Rb4Hg2O(110) slab (space group C2/m, #12), 8.2 Å thick layer / hybrid DFT (HSE06) / N(E) within ~0.2 eV of E_F: 0.401 states/eV per atom
HMgOF (space group Pmn21, #31) / PBEsol+D3 (remark: doubtful) / reciprocal of the direction-averaged inverse hole effective mass: 1.610 m₀
V3Ru (space group Cmcm), (001) surface, 6.3 Å film / r2SCAN+SOC / work function φ: 4.74 eV
Ni6In2BiSb (space group P-6m2, #187), neutral antisite Sb on the In sublattice, 30 atoms per supercell, pure elements as reference / MACE-MPA-0 (machine-learned potential) / E_form: -0.39 eV
PtAg7 (space group Fm-3m), neutral Ag vacancy (next to 10 Ag and 2 Pt), 32-atom cell / DFT (r2SCAN) / average outward relaxation of the first-neighbor shell around the defect: -0.040 Å / greatest distance moved by any host atom: 0.061 Å
CaNi2In2 (space group I4/mmm, #139), neutral antisite Ca on the Ni sublattice, 25-atom supercell / DFT (r2SCAN) / N(E) within ~0.4 eV of E_F: 0.605 states/eV per atom
Y7Rh3 (space group P63mc, #186), Lu incorporated on the Y sublattice (site 1 of 3), on 1 of 28 sublattice sites / PET-OMat-S (machine-learned potential) / substitution energy E_sub: -0.12 eV
Al2NP (space group Pmn21, #31), neutral N-site vacancy, 32 atoms per supercell, pure elements as reference / DFT-PBEsol / E_form: 3.97 eV
SnPt2O6 (space group C2/m, #12), two-dimensional structure, 2L / r2SCAN+D3(BJ)-ATM / electron affinity: 5.32 eV
Bi2OS2 (space group Cmc21) / DFT-PBEsol / calculated largest spacing between adjacent energy levels near the Fermi level: 1.346 eV / calculated E_LUMO − E_HOMO: 1.346 eV; vs measured: Bi2OS2 (P4/nmm): optical gap = 0.99 eV (from a Tauc plot that assumes a direct transition, at an unstated temperature, by diffuse reflectance, on a powder)
Ca3Pt6PdB2 (space group C2/m), Au substituting for Pt, 1 in 18 / DFT (r2SCAN) / N(E) within ~0.4 eV of E_F: 0.234 states/eV per atom
V5Al3 (space group I4/mmm) / DFT (r2SCAN) / E_f: -0.21 eV per atom
Sn2PtSe6 (space group C2/m, #12), two-dimensional structure, 2L / hybrid DFT (HSE06) (remark: doubtful: this k-mesh is coarse for a metal) / ionisation energy: 6.17 eV
WIrRh2 (space group Amm2, #38) / DFT (r2SCAN) / unit-cell edge length a: 4.362 Å / lattice constant b: 5.485 Å / lattice constant c: 9.479 Å
Fr2NiCl6 (space group Fm-3m, #225), neutral antisite Cl on the Ni sublattice, 36 atoms per supercell, pure elements as reference / r2SCAN+rVV10 / E_form: 5.43 eV
CuIn5S4Se4 (space group P-42m, #111), neutral antisite Se on the In sublattice (next to 4 Se), 28 atoms per supercell, pure elements as reference / DFT (r2SCAN) / E_form: 3.32 eV
CsGaBr4(100) slab (space group Pnma, #62), 6.1 Å thick layer / GW (G0W0 from r2SCAN) / calculated band gap: 7.93 eV
Sc6Si2C(111) slab (space group Fm-3m, #225), 20.0 Å thick layer / DFT (r2SCAN) / specific surface energy: 1.25 J/m^2
Ti8Cd2CuAg (space group Pmm2, #25) / hybrid DFT (HSE06) / N(E) within ~0.4 eV of E_F: 0.581 states/eV per atom
Sc2Pd3Al (space group P-3m1), Cd substituting for Al, 1 in 8 / r2SCAN+SOC / N(E) within ~0.4 eV of E_F: 0.530 states/eV per atom
Ti4AlSb (space group C2/m, #12) / DFT (r2SCAN) / average volume per atom: 17.3 A^3/atom
SnPbSi4Ge6 (space group C2, #5) / DFT (r2SCAN) / mean Sn–neighbor distance (4 nearest neighbors): 2.620 Å / mean Pb–neighbor distance (4 nearest neighbors): 2.667 Å
NbPdSi (space group Pnma) / optB88-vdW / N(E) within ~0.4 eV of E_F: 0.572 states/eV per atom
Ba2OsInO6 (space group Fm-3m, #225), La incorporated on the Ba sublattice, on 1 of 8 sublattice sites / SCAN0 (remark: not the ground state) / calculated E_LUMO − E_HOMO: 1.293 eV / net spin magnetic moment per cell: 11 Bohr magnetons / maximum atom-resolved spin moment: 2.215 Bohr magnetons
α-B (space group R-3m, #166), substitutional Fe atom (6-fold site), on 1 of 48 sublattice sites / DFT (r2SCAN) (remark: doubtful: the cell isn't fully relaxed) / net spin magnetic moment per cell: 1 Bohr magnetons / maximum atom-resolved spin moment: 0.718 Bohr magnetons
Ca3WO6 (space group R-3), Ta substituting for W (site 1 of 2), 1 in 4 / DFT (r2SCAN) / unit-cell edge length a: 9.388 Å / lattice constant c: 11.01 Å / average of the 6 shortest interatomic distances from the doping site: 1.988 Å / relative variation of the volume per atom: 0.978 %
InGa2P2Sb (space group Imm2, #44), Se incorporated on the P sublattice (next to 4 Ga), on 1 of 10 sublattice sites / hybrid DFT (HSE06) (remark: doubtful: it includes the strain energy of another functional's geometry) / substitution energy E_sub: 0.48 eV
VZn7 (space group Fm-3m, #225), Mo incorporated on the vanadium sublattice, on 1 of 4 sublattice sites / DFT-PBEsol (remark: doubtful) / N(E) within ~0.4 eV of E_F: 0.377 states/eV per atom
SbS (space group P-3m1), neutral Sb vacancy (site 1 of 3), 36-atom cell / r2SCAN+D3(BJ) / average outward relaxation of the first-neighbor shell around the defect: 0.069 Å / greatest distance moved by any host atom: 0.475 Å
NbAu(110) slab (space group P4/mmm, #123), 12.0 Å thick layer / DFT-PBEsol / work function φ: 4.40 eV
BiTe2 (space group C2/m), sheet, 3 layers / MACE-MPA-0+D3(BJ) (machine-learned potential) / cleavage energy: 0.63 J/m^2
Zr2TiN2 (space group C2/m), (100) surface, 9.2 Å film / mBEEF / work function φ: 2.88 eV